Calculations on tetragonal La2ScAlO6 (#87) (+0.8% (001) biaxial strain) with DFT-PBEsol yield an electron band mass of 0.69 m0.

With PET-MAD-S 1.6 (machine-learned potential), we obtain for shandite-type Pd3Pb2S2 (uniaxial strain ∥ [11-20]: +2%) an E_strain of 0.988 meV per atom and a longitudinal stress in uniaxial tension (+) or compression (−) of 0.776 GPa.

With DFT-PBE, we obtain for TiFeCoPt (P4mm) (+3% uniaxial strain along [110], other dimensions held) a magnetic moment per atom of 0.86 μB per atom.

With DFT (LDA), we obtain for bcc antimony (remark: doubtful: it includes the strain energy of another functional's geometry) a ΔE (vs. R-3m phase) of 195.3 meV per atom.

Calculations on orthorhombic TiNb3O8 (#71) (-1% (001) biaxial strain) with DFT-r2SCAN yield a V/N of 11.3 Å^3/atom.

Experiment gives Se (P3221) a volume of 26.10 Å³/atom (diffraction). With PBE+D3(BJ), we obtain for trigonal selenium (#154) a V/N of 24.4 Å^3/atom.

Calculations on rhombohedral MgZnO2 (#160) (+1.6% equibiaxial strain in (0001), other strain components zero) with rigid-ion Morse (force field) yield an E_strain of 5.703 meV per atom and a mean biaxial stress (tension positive) of 4.637 GPa.

Calculations on cubic TiGeO4 (#216) (at 6 gigapascals) with B3PW91 yield a calculated energy band gap of 6.61 eV.

Calculations on a two-dimensional crystal of GeSSe (both in-plane lattice constants changed by -1.6%) with DFT-HSE06 (remark: doubtful: the step to a band edge, which was taken from another method's bands, may not hold here) yield a VBM depth below vacuum of 5.68 eV.

With DFT-PBEsol, we obtain for a two-dimensional crystal of BiSbTe3 (uniaxially strained in-plane by +1.5%, normal to a shortest lattice vector, remaining dimensions unchanged) an E_strain of 1.145 meV per atom and a uniaxial stress (tension positive) of 0.869 N/m.

Calculations on monoclinic CrMoN2 (#8) (+1.2% (100) biaxial strain) with DFT-PBEsol yield a calculated energy band gap of 0.00 eV.

With DFT-r2SCAN, we obtain for a two-dimensional crystal of tungsten diselenide a VBM depth below vacuum of 5.34 eV.